VPt4 (I4/m)
functional: r2SCAN+SOC
calculated energy band gap: 0.00 eV

AgCl7Cs2 (I4/mmm, no. 139), +2.4% uniaxial strain along [001], other dimensions held
functional: HSE06
calculated energy band gap: 1.87 eV

L12 Ni3Sn
functional: r2SCAN
cell volume per atom: 12.5 Å3/atom
measured: volume = 13.03 Å³/atom (diffraction)

Bi2S6SbSc (P1, no. 1)
functional: r2SCAN
average bond length from Sb to its 6 closest atoms: 2.847 Å